DFT results

- tetragonal ordered Ta0.75Nb0.25SiC2 (I-4m2), neutral Si monovacancy, 32-atom cell, from the pure elements: GGA-PBE (remark: doubtful: it includes the strain energy of another functional's geometry) E_f 1.87 eV
- (11-20) hexagonal RbSrCO3F surface (P-6m2), 5.3 Å film: r2SCAN meta-GGA ionization energy 5.39 eV
- (001) tetragonal BaMoS4 surface (I4_1/a), 8.1 Å film: GGA-PBEsol surface energy 0.17 J/m^2
- AgBr (F-43m): DFT-LDA V/N 27.5 Å³ per atom; vs lab value: AgBr (Fm-3m): volume 24.04 Å³/atom (diffraction)